hexagonal SrTe (No. 194), uniaxial strain ∥ [11-20]: -2.4%
functional: revPBE0
calculated smallest direct gap: 3.495 eV
experimental value: unstrained SrTe (Fm-3m): smallest direct gap = 3.6 eV (optical spectroscopy)